Simulation summary

We ran r2SCAN0 on Cd3Mg2SSe4 in #160 (biaxial ε_∥ = +0.75%, (0001) plane) and found that its calculated band gap is 2.98 eV.
When AgGa2Zr in #123 (biaxial ε_∥ = -1.5%, (001) plane) is calculated with sX-LDA, the calculated band gap is 0.00 eV.
When F3Na3O3Te in #146 (at 12 gigapascals) is calculated with RS-DDH, the calculated band gap is 7.38 eV.
When Au2Ga2S3Se in #5 (at the lattice parameters of Ag2Ga2S3Se) is calculated with HISS, the calculated band gap is 2.05 eV.
When α-ThSi2-type LaSi2 in I41/amd is calculated with HISS, the calculated band gap is 0.00 eV. In experiments on it, the band gap is 0 eV (a metal, no gap).
We ran DFT-HSE06 on HfN3TiW in #164 (at the lattice parameters of HfZrTiN3) and found that its calculated band gap is 0.00 eV.
When Mg2O3Zn in #129 (ε = +3% along [100], all other strain components zero) is calculated with ωB97X, the calculated band gap is 9.01 eV.
When F6NiPb2 in #147 (at the lattice parameters of Sn2NiF6) is calculated with DFT-HSE06, the calculated band gap is 5.44 eV.
We ran HSE06+D3(BJ) on NiTe (nickel(II) telluride) in #166 (+2% uniaxial deformation along [1-100]) and found that its calculated band gap is 0.00 eV.
When CdLiNaO2 in #156 is calculated with DFT-HSE06, the calculated band gap is 2.47 eV.
We ran r2SCAN0 on Mg2Si in Fm-3m (+2% biaxial strain in the (110) plane) and found that its calculated band gap is 1.24 eV. As measured, unstrained Mg2Si (Fm-3m) has a band gap of 0.79 eV.
We ran HISS+SOC on NbRu2 in #139 and found that its calculated band gap is 0.00 eV.
When BrCaHO in #186 is calculated with AM05, the calculated band gap is 4.52 eV.
When Ag2CdZrS4 in I-42m (-0.5% biaxial strain in the (100) plane) is calculated with DFT-PBEsol, the calculated band gap is 1.22 eV.
We ran LC-ωPBE on AlAsSZn in #160 (biaxial ε_∥ = -1.2%, (0001) plane) and found that its calculated band gap is 6.99 eV.
When MoP3TaZr in #146 (at the lattice parameters of TaNbMoP3) is calculated with DFT-HSE06, the calculated band gap is 0.00 eV.
We ran DFT-HSE06 on Al3AsInN2P in #8 and found that its calculated band gap is 0.00 eV.
When Cl6Li2RbY in #148 (under +3.6% shear between [0001] and [1-100]) is calculated with TPSSh, the calculated band gap is 6.36 eV.
We ran DD-r2SCANH on BrO4Sc3 in #123 and found that its calculated band gap is 3.83 eV.
We ran MN15-L on BaCaO2 in P4/mmm and found that its calculated band gap is 2.36 eV.
When CdI2-type hafnium disulfide (-0.75% uniaxial deformation along [11-20]) is calculated with HSE06+D3(BJ), the calculated band gap is 1.80 eV. In the lab, unstrained HfS2 (P-3m1) shows a band gap of 1.96 eV (indirect).
When GaHf2N in #194 (+0.5% uniaxial deformation along [1-100]) is calculated with WC, the calculated band gap is 0.00 eV.
We ran DD-RSH-CAM+SOC on Br5Fr2IRb4 in #12 and found that its calculated band gap is 6.39 eV.
When Ag3CuIn2 in #6 (under +1.5% shear between [001] and [010]) is calculated with DFT-HSE06, the calculated band gap is 0.00 eV.
We ran DFT-HSE06 on HfMgN2 in #166 (at 10 gigapascals) and found that its calculated band gap is 2.15 eV.
When IrNaTe2 in #164 is calculated with MS2, the calculated band gap is 0.74 eV.
When Ca2CrO6Sb in #12 is calculated with PBEsol+DMFT, the calculated band gap is 1.48 eV.
When Fe4PdZr in #216 is calculated with PBEsol+SOC, the calculated band gap is 0.00 eV.
We ran DFT-HSE06 on Cd2CuInS4 in I-42m and found that its calculated band gap is 1.49 eV.
When MgCd4S5 in R3m (-2.4% biaxial strain in the (11-20) plane) is calculated with DFT-PBEsol, the calculated band gap is 1.23 eV.
When PbF4 in I4/mmm (+1.5% biaxial strain in the (001) plane) is calculated with HSE06@PBE, the calculated band gap is 3.67 eV.
When AsInS4Zn in #74 is calculated with DFT-HSE06, the calculated band gap is 1.72 eV.